First-principles data

Mn$_{4}$Si (manganese silicide) (I4/m, #87) (double counting: fixed, kelvin: 600) was studied in PBEsol+DMFT at 600 K with a fixed double counting, paramagnetic, where its DMFT bandgap E$_{g}$ in the PM phase equals 0.0 eV, its maximum persistent local magnetic moment along one axis in the paramagnetic state (DMFT) equals 2.7 Bohr magnetons and its largest instantaneous local magnetic moment along one axis from DMFT equals 3.14 Bohr magnetons.
Within r2SCAN meta-GGA, SrEuGe2 (Amm2) is found to have a cell volume per atom of 27.6 Å^3/atom.
Within r2SCAN meta-GGA, intermetallic NbAuAl (P6$_{3}$/mmc, #194) is found to have a cell volume per atom of 16.7 Å^3/atom.
Within r2SCAN meta-GGA, La2Re4AlSi3C2 (P4mm) is found to have a formation energy of -0.40 eV atom⁻¹.
Within DD-RSH-CAM with spin-orbit coupling, Tl3InCl6 (Fm-3m) is found to have a theoretical band gap of 3.97 eV.
Within GGA-PBE, YAlO3 (Pnma) is found to have a modulus of rigidity of 112 GPa and a Young's modulus of 280 GPa.
Within r2SCAN meta-GGA, intermetallic Mg$_{2}$In (P-62m, #189) is found to have a cell volume per atom of 22.6 Å^3/atom.
In experiments on Si (cubic, Fd-3m), the density is 2.33 g/cm³ (298 K). In experiments on Si (diamond, Fd-3m), the cohesive energy is 4.64 eV per atom. Si (Cmmm, #65) (spin-unpolarized) was studied in r2SCAN meta-GGA, where its crystal density equals 2.26 g cm⁻³ and its E$_{coh}$ per atom equals 4.60 eV atom⁻¹.
Within r2SCAN meta-GGA, AcMnAsO (P4/nmm) is found to have a theoretical band gap of 1.17 eV.
CoReO4 (Cmmm) was studied in r2SCAN meta-GGA, where its cell volume per atom equals 10.4 Å^3/atom.
intermetallic MnFeCo$_{2}$ (P4/mmm, #123) was studied in r2SCAN meta-GGA, where its formation energy equals -0.20 eV atom⁻¹.
VCr$_{2}$Si$_{6}$ (vanadium chromium silicide) (Immm, #71) was studied in GGA-PBE, where its crystal density equals 4.88 g cm⁻³, its decomposition energy ΔE$_{d}$ (compound minus competing phases) equals 26 meV/atom, its E$_{coh}$ per atom equals 4.93 eV atom⁻¹ and its electronic density of states at the Fermi level N(E$_{F}$) equals 0.41 per eV per atom.
wurtsalt N$_{2}$ZnZr was studied in HSE06 hybrid DFT, where its theoretical smallest direct band-gap energy E$_{g}$,dir equals 3.96 eV, its crystal density equals 6.26 g cm⁻³ and its decomposition energy ΔE$_{d}$ (compound minus competing phases) equals -38 meV/atom.
Within r2SCAN meta-GGA, ordered CsGa$_{0.5}$Al$_{0.5}$H$_{2}$ (Pmc2$_{1}$, #26) is found to have a crystal density of 3.29 g cm⁻³, a decomposition energy ΔE$_{d}$ (compound minus competing phases) of 15 meV/atom and an E$_{coh}$ per atom of 2.44 eV atom⁻¹.
Experiment gives GaO(OH) (Pnma) a band gap of 5.27 eV (film). beta-GaO(OH) (Pmn21) was studied in r²SCAN+U, where its theoretical smallest direct band-gap energy E$_{g}$,dir equals 4.10 eV.
Within PBEsol+DMFT at 600 K with U = 7.8 eV and a fixed double counting, Fe2B7 (C2/m) (u: 7.8, double counting: fixed, kelvin: 600) is found to have a magnetic-ion character at the poorer band edge in DMFT, set to 0 if gapless or if a wide band determines the gap of 0.0 %.
Cu2PtCl6 (C2/m) was studied in r²SCAN+rVV10, where its modulus of rigidity equals 12 GPa and its Young's modulus equals 31 GPa.
Within r²SCAN+U+rVV10, MnPtI6 (R-3) is found to have a crystal density of 6.35 g cm⁻³ and a decomposition energy ΔE$_{d}$ (compound minus competing phases) of 97 meV/atom.
Co$_{2}$BiTe (cobalt bismuth telluride) (P-6m2, #187) was studied in r²SCAN with spin-orbit coupling, self-consistent, where its K (self-consistent r2SCAN+SOC) equals 7.04 MJ/m³ and its self-consistent r2SCAN magnetic anisotropy energy per magnetic atom equals 1.702 meV.
Measurements on F2Fe (P42/mnm) find a formation enthalpy of -711.3 kJ/mol (298 K). rutile F$_{2}$Fe was studied in r²SCAN+U+rVV10, where its formation energy equals -2.54 eV atom⁻¹.
Within G₀W₀@r²SCAN, before the exciton, Br$_{2}$CsH (I4/mcm, #140) is found to have a theoretical fundamental gap from G0W0 without electron–hole interaction of 7.36 eV.
Within r²SCAN+U, Ca2NiSbO6 (P-1) is found to have a formation energy of -2.23 eV atom⁻¹.
Tb$_{3}$Ta$_{2}$B$_{10}$ (terbium tantalum boride) (P6/mmm, #191) was studied in GGA-PBE, where its incompressibility equals 212 GPa.
Within r2SCAN meta-GGA, NaAlSi (sodium aluminum silicide) (P4/nmm, #129) is found to have a crystal density of 2.10 g cm⁻³, a decomposition energy ΔE$_{d}$ (compound minus competing phases) of -102 meV/atom, an E$_{coh}$ per atom of 3.26 eV atom⁻¹ and an electronic density of states at the Fermi level N(E$_{F}$) of 0.13 per eV per atom.